Simulation summary

crystal	symmetry	system	functional	remark	cell volume per atom [Å³ per atom]	expt.
rhombohedral AgCdNi2Sc4	R-3m	-	PBEsol	-	17.8	-
cubic Co2MgSi	Fm-3m	-	SevenNet-0 (machine-learned potential)	-	11.6	-
Xe	Fm-3m	at 2 GPa	PBEsol+D3	-	44.2	-
tetragonal CaNiO	P4_2/mmc	-	r²SCAN	-	14.4	-
orthorhombic AgSn	Cmmm	-	PET-OMAD-S (machine-learned potential)	-	23.2	-
VNb2WSe8	Pmm2	-	r²SCAN+rVV10	-	21.6	-
tetragonal BeLi2Se4Sn	I-4	P = 1 GPa	HSE06	-	22.4	-
orthorhombic Be2Cd3Se4Te	Imm2	-	r²SCAN+D3(BJ)-ATM+SOC	-	24.1	-
Ruddlesden-Popper O4Sr2Ti	-	uniaxial [110] strain of +3%	PET-OMat-S (machine-learned potential)	-	14.2	unstrained O4Sr2Ti (I4/mmm): volume 13.58 Å³/atom (diffraction)
monoclinic C31H19N3	Cc	P = 3 GPa	PET-OMat-S+D3(BJ) (machine-learned potential)	-	8.5	C31H19N3 (Cc) at ambient pressure: volume 10.31 Å³/atom (102 K, diffraction)
ScNiCuAl	P-3m1	-	r²SCAN	-	14.8	-
hexagonal BaNi2Rh3	P6/mmm	-	r²SCAN	-	16.7	-
monoclinic Ga3In2P4Sb	Cm	uniaxial [010] strain of -1.2%	PBEsol	-	23.4	-
monoclinic Li2Pb2Se3	C2/m	-	PET-MAD-S 1.6 (machine-learned potential)	-	26.2	-
cubic HgTe	F-43m	(110) biaxial strain, ε = -3%	LDA	-	32.6	unstrained HgTe (F-43m): volume 33.50 Å³/atom (diffraction)
Ru4Pd5	I4/mmm	-	SevenNet-l3i5 (machine-learned potential)	-	14.8	-
1T-Te2V	P-3m1	(0001) biaxial strain, ε = -3%	r²SCAN+rVV10	doubtful	25.9	unstrained Te2V (C2/m): volume 24.47 Å³/atom (diffraction)
rhombohedral Al3N4Sc	R3m	-	MACE-MPA-0 (machine-learned potential)	-	11.7	-
rhombohedral Ag2CuSn3	R-3c	-	r²SCAN	-	21.7	-
rhombohedral C3HfTa2V	R3m	-	BEEF-vdW	-	12.3	-
orthorhombic Hf4O4S3Te	Amm2	-	r²SCAN+D3(BJ)	-	16.1	-
rhombohedral IrRu6	R-3m	-	PET-OMAD-S (machine-learned potential)	-	13.5	-
tetragonal AlF6K3	I4/m	-	r²SCAN	-	15.4	-
monoclinic Ge2Mg2NSb3	C2	-	PBEsol	-	24.3	-
Rb2CdZnF6	Fm-3m	-	PET-MAD-S 1.6 (machine-learned potential)	-	15.4	-
orthorhombic LiS2Sb	Pnma	-	r²SCAN+D3(BJ)	doubtful: two programs disagree under rev-vdW-DF2	21.6	-
rhombohedral Br6C4	R-3m	P = 4.5 GPa	MACE-MPA-0+D3(BJ) (machine-learned potential)	-	21.3	-
rhombohedral Pb7S3SeTe3	R3m	-	PBEsol	-	29.2	-
orthorhombic HfPdSi	Pnma	(001) biaxial strain, ε = +1.5%	PET-MAD-S 1.6 (machine-learned potential)	-	16.3	unstrained HfPdSi (Pnma): volume 16.05 Å³/atom (diffraction)
trigonal CaS2	P-3m1	-	r²SCAN+D3(BJ)	-	23.2	-
tetragonal Ga4MnNi5	P4/mmm	P = 10 GPa	SevenNet-0 (machine-learned potential)	doubtful: it relaxed to a cell whose proportions differ from the given one's by over 8%	11.8	-
rhombohedral CHfSiTi	R3m	-	PBEsol	-	14.0	-